Calculations on B2 MgLa in Pm-3m with DFT (r2SCAN) (remark: doubtful: it includes the strain energy of another functional's geometry) yield a formation energy of -0.1 eV per atom. Measurements on it find a formation enthalpy of -4.3 kcal/mol, or -0.0932 eV/atom (298 K). With PET-OMat-S+D3(BJ) (machine-learned potential), we obtain for kawazulite (Bi2Te2Se) a formation energy of -0.3 eV per atom. Experiment gives it a formation enthalpy of -102 kJ/mol, or -0.211 eV per atom (at 298 K, by electromotive force measurements). With PBE+D3(BJ), we obtain for MgZn2O3 in Cm (remark: doubtful: it includes the strain energy of another functional's geometry) a formation energy of -1.9 eV per atom. With MACE-MPA-0 (machine-learned potential), we obtain for ordered Hf0.25Ti0.75N in C2/m a formation energy of -1.8 eV per atom. Calculations on pyrite-type nickel disulfide with DFT-PBEsol yield a formation energy of -0.4 eV per atom. In the lab, it shows a formation enthalpy of -131.4 kJ/mol (298 K). With PBE+D3(BJ), we obtain for SbScSeTe2 in R3m a formation energy of -0.8 eV per atom. Calculations on Sn2Hf3GeSi2O16 in Pmm2 with MACE-MPA-0 (machine-learned potential) yield a formation energy of -2.6 eV per atom. Calculations on TiNiCd in P-62m with DFT (LDA) (remark: doubtful: it includes the strain energy of another functional's geometry) yield a formation energy of -0.1 eV per atom. Calculations on cadmium metasilicate (CdSiO3) in R32 with r²SCAN+D3(BJ) (remark: doubtful: it includes the strain energy of another functional's geometry) yield a formation energy of -2.1 eV per atom. Experiment gives CdSiO3 (monoclinic, P21/c) a formation enthalpy of -1189 kJ/mol (298 K). Calculations on WGeSi in C2/m with PET-MAD-S 1.6 (machine-learned potential) yield a formation energy of -0.1 eV per atom. With DFT-PBEsol, we obtain for InAu2Bi in P-6m2 a formation energy of -0.1 eV per atom. With DFT-PBEsol, we obtain for boron nitride (BN) in F-43m (remark: doubtful: it includes the strain energy of another functional's geometry) a formation energy of -1.4 eV per atom. In experiments on it, the formation enthalpy is -266.9 kJ/mol (powder, 298.15 K, fluorine bomb calorimetry). With MACE-MPA-0 (machine-learned potential), we obtain for ScAlGa2O6 in Cm a formation energy of -2.6 eV per atom. With DFT (r2SCAN), we obtain for indium(III) phosphide (InP) (remark: doubtful: it includes the strain energy of another functional's geometry) a formation energy of -0.4 eV per atom. Experimentally, InP (F-43m) has a formation enthalpy of -88.7 kJ/mol (298 K). With PW91, we obtain for HfZrTi2S8 in P1 (remark: doubtful: it includes the strain energy of another functional's geometry) a formation energy of -1.3 eV per atom. Calculations on LuSc3S4 in Pm-3m with MACE-MPA-0 (machine-learned potential) yield a formation energy of -1.9 eV per atom.